Computed values

BiSbTe2Se (R3m)
functional: r²SCAN+D4
volume: 32.4 Å³ per atom

orthorhombic ScHfOs₂Ir₆ (Amm2, orthorhombic)
functional: DFT (r2SCAN)
volume: 15.1 Å³ per atom

trigonal Ca₃Cu₂Zn₂P₄ (P3̄m1, trigonal)
functional: DFT (PBE)
volume: 18.9 Å³ per atom
observed: volume = 18.71 Å³/atom (diffraction)

beta-tridymite SiO₂ (P6₃/mmc, hexagonal)
functional: hybrid DFT (HSE06)
volume: 16.9 Å³ per atom
observed: volume = 15.23 Å³/atom (diffraction)

monoclinic NaBeAsO₄ (Pc, monoclinic)
functional: DFT (r2SCAN)
volume: 12.1 Å³ per atom

triclinic Cu₂MgO₄ (P1̄, triclinic)
functional: DFT (LDA)
volume: 10.7 Å³ per atom

trigonal ScHfN₂Cl (P3m1, trigonal)
functional: r²SCAN+rVV10
volume: 15.0 Å³ per atom

rhombohedral NaLuO₂ (R3̄m, rhombohedral)
functional: DFT (PBEsol)
volume: 13.0 Å³ per atom

orthorhombic Cs₂Te (Pnma, orthorhombic)
functional: r²SCAN+rVV10
volume: 48.5 Å³ per atom

wurtzite-stannite Cu₂HgSiSe₄
functional: DFT (r2SCAN)
volume: 22.5 Å³ per atom

BaIrP (P213)
functional: DFT (r2SCAN)
volume: 22.9 Å³ per atom

monoclinic NiFe₂TiO₆ (Pc, monoclinic)
functional: r²SCAN+U
volume: 10.2 Å³ per atom